First-principles data

orthorhombic caesium lead bromide(0 1 0) slab [Pnma], d_slab = 6.8 Å
functional: DFT (PBEsol)
E_vac − E_VBM: 5.85 eV
experimental value: CsPbBr3 (orthorhombic perovskite, Pnma): ionisation energy = 6.53 eV (film, UPS with fitted band onset)

In2AlNP2 [P3m1], neutral phosphorus on the nitrogen site, 24-atom supercell
functional: DFT (PBEsol)
average outward relaxation of the first-neighbor shell around the defect: 0.244 Å
maximum displacement of a host atom from its unrelaxed position: 0.375 Å